Q: What does DFT (r2SCAN) give for ordered Ge0.5Si0.5O2 (P321) (ε_biax = -0.8% in the (0001) plane)?
A: The calculated E_gap is 4.61 eV.

Q: What does HSE06@PBE give for ordered W0.5Mo0.5S2 (P-3m1)?
A: The calculated E_gap is 1.28 eV.
As measured, W0.5Mo0.5S2 (alloy, P63/mmc) has a band gap of 1.4 eV (photoluminescence at ambient conditions).

Q: What does r2SCAN+D3(BJ) give for TaWAs2Cl2 (P-6m2) (at 8 GPa)?
A: The calculated E_gap is 0.00 eV.

Q: What does GFN1-xTB (tight binding) give for 3C-SiC (+1.5% [001]/[110] shear strain)?
A: The calculated E_gap is 1.88 eV.
Experiment gives unstrained SiC (3C, F-43m) a band gap of 2.36 eV (approximate).

Task: estimate the DFT (r2SCAN) result for Ti5Se4 (I4/m).
Answer: calculated E_gap 0.00 eV

Task: estimate the PBEsol0 result for CdZnO2 (P-4m2).
Answer: calculated E_gap 2.04 eV

Task: estimate the DFT (r2SCAN) result for K2AuF4 (C2/m) (initial symmetry P2/c).
Answer: calculated E_gap 0.00 eV

Q: What does GW (G0W0@PBEsol) give for CdHgCl4 (P-4m2)?
A: The calculated E_gap is 3.33 eV.

Q: What does hybrid DFT (HSE06) give for VMoN2 (P63/mmc)?
A: The calculated E_gap is 0.00 eV.

Q: What does DFT (PBEsol) give for Bi2PbZrO6 (Pmm2)?
A: The calculated E_gap is 0.78 eV.

Task: estimate the PBE0@PBE result for ordered InSe0.5S0.5 (P-6m2).
Answer: calculated E_gap 1.85 eV

Task: estimate the WC result for Ni2AgSn (Fm-3m) (under uniaxial strain of -3% in the [111] direction).
Answer: calculated E_gap 0.00 eV

Q: What does vdW-DF give for HfSnS4 (P2/m)?
A: The calculated E_gap is 0.00 eV.

Q: What does DFT-LDA give for CuSn3O4 (P4mm) (biaxially strained by +4.5% in the (100) plane, cell otherwise fixed)?
A: The calculated E_gap is 0.00 eV.

Q: What does DFT (PBEsol) give for Na3F2Cl (Immm) (Imm2 configuration)?
A: The calculated E_gap is 4.67 eV.

Task: estimate the hybrid DFT (HSE06) result for wurtzite AlN (P6_3mc) (under uniaxial strain of +1.6% in the [0001] direction).
Answer: calculated E_gap 5.35 eV
In experiments on unstrained AlN (wurtzite, P63mc), the band gap is 6.2 eV (300 K, direct).